{"compound": "LaRhTe", "space_group": "R3m, rhombohedral", "method": "r2SCAN", "volume [A^3/atom]": 25.1}
{"compound": "GdNBr3", "space_group": "F222, orthorhombic", "method": "r2SCAN", "volume [A^3/atom]": 41.6}
{"compound": "Tl4ICl3", "space_group": "R3m, rhombohedral", "method": "r²SCAN+rVV10", "volume [A^3/atom]": 33.4}
{"compound": "Ni4Mn5F18", "space_group": "P42/mnm", "method": "r²SCAN+U", "volume [A^3/atom]": 12.3}
{"compound": "α-NaVO3", "space_group": "C2/c", "method": "r2SCAN", "volume [A^3/atom]": 13.8, "experiment": "NaVO3 (Cc): volume 13.74 Å³/atom (diffraction)"}
{"compound": "Ta3Pb", "space_group": "Pm-3n, cubic", "method": "r2SCAN", "volume [A^3/atom]": 19.1}
{"compound": "Na6TaNbSe8", "space_group": "P-4, tetragonal", "method": "HSE06", "volume [A^3/atom]": 26.4}
{"compound": "P2OSF4", "space_group": "Cmc21, orthorhombic", "method": "r²SCAN+D4", "volume [A^3/atom]": 18.0}
{"compound": "Ba2Hg7Te8", "space_group": "P422, tetragonal", "method": "r2SCAN", "volume [A^3/atom]": 34.4}
{"compound": "KCuMn2O6", "space_group": "C2/m, monoclinic", "method": "r²SCAN+U", "volume [A^3/atom]": 13.7}
{"compound": "BaPtSi", "space_group": "P213, cubic", "method": "r2SCAN", "volume [A^3/atom]": 24.8}
{"compound": "double perovskite Pb2MgTeO6", "space_group": "R-3, rhombohedral", "method": "PBE", "volume [A^3/atom]": 13.3, "experiment": "Pb2MgTeO6 (Fm-3m): volume 12.79 Å³/atom (diffraction)"}
{"compound": "Fe5O5(OH)3", "space_group": "Cm, monoclinic", "method": "r2SCAN", "volume [A^3/atom]": 9.5}
{"compound": "Hg3Te2Se", "space_group": "Cc, monoclinic", "method": "r²SCAN+rVV10", "volume [A^3/atom]": 32.7}
{"compound": "ZrI3 (zirconium triiodide)", "space_group": "P-62c, hexagonal", "method": "r²SCAN+D4", "volume [A^3/atom]": 37.9, "experiment": "ZrI3 (P63/mcm): volume 37.78 Å³/atom (diffraction)"}
{"compound": "MoCoP2", "space_group": "P63/mmc, hexagonal", "method": "r2SCAN", "volume [A^3/atom]": 13.1}
{"compound": "Hg3CdSb4", "space_group": "Pc, monoclinic", "method": "r2SCAN", "volume [A^3/atom]": 29.8}
{"compound": "Cs4KLiGa2F12", "space_group": "R-3m, rhombohedral", "method": "r2SCAN", "volume [A^3/atom]": 17.6}
{"compound": "Cs2IO4Cl", "space_group": "P4/mmm", "system": "no spin", "method": "r2SCAN", "volume [A^3/atom]": 20.5}
{"compound": "KSn2Cl5", "space_group": "I4/mcm, tetragonal", "method": "r²SCAN+rVV10", "volume [A^3/atom]": 26.9}
{"compound": "ReP2O7", "space_group": "P21, monoclinic", "method": "r2SCAN", "volume [A^3/atom]": 13.3}
{"compound": "Gd2OCl4", "space_group": "P21/m", "method": "r²SCAN+rVV10", "volume [A^3/atom]": 21.2}
{"compound": "CsAlI4", "space_group": "P63mc", "method": "r²SCAN+rVV10", "volume [A^3/atom]": 49.8}
{"compound": "Co2Ni", "space_group": "R-3m, rhombohedral", "method": "r2SCAN", "volume [A^3/atom]": 10.6}